Compound  Symmetry  Case  Functional  Remark  Calculated band gap [eV]  experiment
Al<sub>3</sub>As<sub>2</sub>Sb  No. 156  -0.75% uniaxial strain along [0001]  HSE06@PBE  -  1.37  -
Li<sub>7</sub>Mn<sub>4</sub>RhO<sub>12</sub>  No. 5  -  LDA  doubtful: the gap is so narrow that the bands may be crossed or inverted  0.04  -
Hf<sub>4</sub>Sn<sub>2</sub>SiGeO<sub>16</sub>  No. 115  -  BLYP  -  3.35  -
Na<sub>4</sub>AgAlSn<sub>2</sub>  No. 12  -  PBE  -  0.00  -
Pt₃TeSSe₄  Cm, no. 8  -  r2SCAN+D3(BJ)  -  0.00  -
GeO<sub>2</sub> (germanium(IV) oxide)  No. 155  -  HSEsol  -  4.99  GeO2 (rutile, P42/mnm): band gap = 4.68 eV (10 K, optical absorption)
MoReTe<sub>4</sub>  No. 187  -  rev-vdW-DF2  -  0.00  -
PdSe2  Pa-3  +1.5% biaxial strain in the (110) plane, other dimensions held  PBEsol  -  0.00  unstrained PdSe2 (Pbca): band gap = 0.4 eV (thermal gap)
SnPtSe<sub>4</sub>  -  nanosheet  HSE03  -  1.42  -
Mg2AgCd  Fm-3m  -  PBE  -  0.00  -
BiSbSe3  Cm  -  HSE06  doubtful: the step to a band edge, which was taken from another method's bands, may not hold here  0.64  -
Al3PAs2  Imm2  -  HSE06  doubtful: the step to a band edge, which was taken from another method's bands, may not hold here  2.14  -
Mo<sub>2</sub>ZrN<sub>3</sub>  No. 187  -  r2SCAN  -  0.00  -
CaMnBi<sub>2</sub>  No. 129  -3% biaxial strain in the (110) plane, other dimensions held  PBEsol  -  0.00  unstrained CaMnBi2 (P4/nmm): band gap = 0 eV (a metal, no gap)
ScInO<sub>3</sub>  No. 155  -  LDA  -  2.80  -
LaGeAlTiO<sub>6</sub>  No. 216  on the lattice of LaSnAlTiO6  LDA  -  2.51  -